A (130)-oriented surface of Hf₃GaGd₂N₃ (space group Cmcm, No. 63) was studied in r2SCAN, where its γ_surf equals 1.52 J/m2.
HfF₃ (space group Pnma, No. 62) was studied in r2SCAN, where its crystallographic density Dx equals 8.32 g/cc, its energy relative to the most stable decomposition products equals 340 meV/atom and its atomisation energy per atom equals 5.73 eV/atom.
Within r2SCAN, NiCrP₂ (space group P6₃/mmc, No. 194) is found to have a crystallographic density Dx of 5.72 g/cc, an energy relative to the most stable decomposition products of 106 meV/atom, an atomisation energy per atom of 4.16 eV/atom and a density of states at the Fermi level of 0.40 per eV per atom.
Within r2SCANh, BeSe (space group Pmna, No. 53) is found to have an E_form of -0.78 eV/atom.
Within r2SCAN, KTl3Zn2B4O10 (space group P-1) is found to have a bulk modulus of 27 GPa.
In experiments on GaAl3O6 (alloy, R-3c), the band gap is 7.88 eV (film, XPS energy-loss onset). GaAl3O6 (space group Cm) was studied in HSE06, where its computed minimum direct band gap equals 5.90 eV, its computed Eg (with SOC) equals 5.72 eV, its crystallographic density Dx equals 4.27 g/cc and its energy relative to the most stable decomposition products equals 16 meV/atom.
Within HSE06, BiBa₂I (space group R3̄m, No. 166) is found to have a computed minimum direct band gap of 1.60 eV, a computed Eg (with SOC) of 1.02 eV, a crystallographic density Dx of 5.32 g/cc and an energy relative to the most stable decomposition products of -20 meV/atom.
The (001) surface of RbPaO3 (space group Pm-3m) was studied in r2SCAN+rVV10 (remark: may be polar), where its γ_surf equals 1.53 J/m2.
Within r2SCAN, Sc10Nb6C15 (space group Im-3m) is found to have a net magnetic moment μ of 0.02 μB/atom.
When Ag (Fm-3m) is measured, the volume is 16.87 Å³/atom (diffraction). Within r2SCAN+rVV10, Ag (space group C2/m) (no spin) is found to have a V/N of 18.3 Å³/atom.
LiNb2S4 (space group Pnnm) was studied in r2SCAN+rVV10, where its V/N equals 17.8 Å³/atom.
Within HSE06, NaGdZn6Ni12O32 (space group Cm) is found to have a crystallographic density Dx of 5.73 g/cc and an energy relative to the most stable decomposition products of 203 meV/atom.